{"compound": "tetragonal CrCuSr₂O₃S", "space_group": "P4/nmm, no. 129", "system": "(100) surface plane, 3.9 Å film", "method": "HSE06", "computed band-gap energy [eV]": 1.0}
{"compound": "monoclinic Al₂In₃NP₄", "space_group": "Cm, no. 8", "system": "(010) surface plane, 5.9 Å film", "method": "HSE12+SOC", "computed band-gap energy [eV]": 1.8}
{"compound": "monoclinic Pb₃MgS₃Se", "space_group": "Cm, no. 8", "system": "(010) surface plane, 6.1 Å film", "method": "HISS", "computed band-gap energy [eV]": 1.3}
{"compound": "Si3Ge2Sn", "space_group": "Cm", "system": "(010) surface, 8.0 Å film, hydrogen-capped", "method": "sX-LDA", "computed band-gap energy [eV]": 1.3}
{"compound": "tetragonal InCo₂Nb₂", "space_group": "P4/mbm, no. 127", "system": "(101) surface plane, 4.2 Å film", "method": "HSE06", "computed band-gap energy [eV]": 0.0}
{"compound": "monoclinic Zr₄AsSe₂S₃", "space_group": "C2/m, no. 12", "method": "HSE06", "computed band-gap energy [eV]": 0.0}
{"compound": "tetragonal Zn₄Ni₅Ir", "space_group": "P4/mmm, no. 123", "system": "(101) surface plane, 10.4 Å film", "method": "HSE06", "computed band-gap energy [eV]": 0.0}
{"compound": "FePd8Ni2", "space_group": "C2/m", "method": "r2SCAN", "computed band-gap energy [eV]": 0.0}
{"compound": "rhombohedral InSbSnS", "space_group": "R3m, no. 160", "system": "(112̄0) surface plane, 7.1 Å film", "method": "HSE06", "computed band-gap energy [eV]": 1.0}
{"compound": "rhombohedral CsAuF₆ (cesium hexafluoroaurate)", "space_group": "R3̄m, no. 166", "system": "(112̄0) surface plane, 16.1 Å film", "method": "HSE12", "computed band-gap energy [eV]": 5.2}
{"compound": "CaCu2GaGe", "space_group": "Imm2", "system": "(010) surface, 12.2 Å film", "method": "HSE03", "computed band-gap energy [eV]": 0.0}
{"compound": "tetragonal Ni₅Ti₃", "space_group": "P4/mmm, no. 123", "system": "(110) surface plane, 8.7 Å film", "method": "HSE06", "computed band-gap energy [eV]": 0.0}
{"compound": "α-uranium(VI) oxide", "space_group": "P3̄m1, no. 164", "method": "N12-SX", "computed band-gap energy [eV]": 3.6, "lab value": "UO3 (P-3m1): band gap = 2.26 eV (film, UV-vis spectroscopy)"}
{"compound": "AlSiO₃", "system": "thin (101̄0)-oriented layer, about 8 Å thick (on the ordered crystal's own axes), with Te for the outermost O", "method": "N12-SX", "computed band-gap energy [eV]": 1.3}
{"compound": "double perovskite CaHe₂ZrF₆", "method": "HSE06", "computed band-gap energy [eV]": 9.3}
{"compound": "tetragonal CdF₂ (cadmium(II) fluoride)", "space_group": "P4₂/mnm, no. 136", "system": "(110) surface plane, 7.2 Å film", "method": "HSEsol+SOC", "computed band-gap energy [eV]": 4.7, "lab value": "bulk CdF2 (Fm-3m): band gap = 8.0 eV (approximate value)"}